Q: What does r2SCAN meta-GGA give for Ca2PdRuO6 (C2/m)?
A: The relative change in magnetic moment per unit volumetric strain, (dM/M)/(dV/V) is 1.12 and the bulk modulus (K) is 165 GPa.

Q: What does r2SCAN meta-GGA give for Ni2MnSe4 (C2/m)?
A: The relative change in magnetic moment per unit volumetric strain, (dM/M)/(dV/V) is 0.81 and the bulk modulus (K) is 64.0 GPa.

Task: estimate the r2SCAN meta-GGA result for Ti2AuSn (P4/mmm).
Answer: relative change in magnetic moment per unit volumetric strain, (dM/M)/(dV/V) 0.75 and bulk modulus (K) 128 GPa

Task: estimate the r2SCAN meta-GGA result for VNi4Al3 (P4/mmm).
Answer: relative change in magnetic moment per unit volumetric strain, (dM/M)/(dV/V) 10.2 and bulk modulus (K) 181 GPa

Q: What does r2SCAN meta-GGA give for Sr2HfRuO6 (Fm-3m)?
A: The relative change in magnetic moment per unit volumetric strain, (dM/M)/(dV/V) is 0.09 and the bulk modulus (K) is 185 GPa.

Task: estimate the r2SCAN meta-GGA result for FeCoZnGe (I-4m2).
Answer: relative change in magnetic moment per unit volumetric strain, (dM/M)/(dV/V) 2.91 and bulk modulus (K) 145 GPa

Task: estimate the r2SCAN meta-GGA result for Sr4GeP (P4/mmm).
Answer: relative change in magnetic moment per unit volumetric strain, (dM/M)/(dV/V) 0.59 and bulk modulus (K) 34.2 GPa

Q: What does r2SCAN+rVV10 give for Yb2MgSe4 spinel?
A: The relative change in magnetic moment per unit volumetric strain, (dM/M)/(dV/V) is -0.26 and the bulk modulus (K) is 55.9 GPa.

Task: estimate the r2SCAN meta-GGA result for ETO (EuTiO3) (I4/mcm).
Answer: relative change in magnetic moment per unit volumetric strain, (dM/M)/(dV/V) 0.03 and bulk modulus (K) 192 GPa
Experiment gives it a bulk modulus of 190.3 GPa (powder, 295 K, synchrotron diffraction in a diamond anvil cell).

Q: What does r2SCAN meta-GGA give for Ni6InSi (P4/mmm)?
A: The relative change in magnetic moment per unit volumetric strain, (dM/M)/(dV/V) is 1.59 and the bulk modulus (K) is 198 GPa.

Q: What does r2SCAN meta-GGA give for Fe5Ni6Zn (Immm)?
A: The relative change in magnetic moment per unit volumetric strain, (dM/M)/(dV/V) is 0.57 and the bulk modulus (K) is 184 GPa.

Q: What does r2SCAN+U give for MgGaCrO4 (P4122)?
A: The relative change in magnetic moment per unit volumetric strain, (dM/M)/(dV/V) is 0.18 and the bulk modulus (K) is 186 GPa.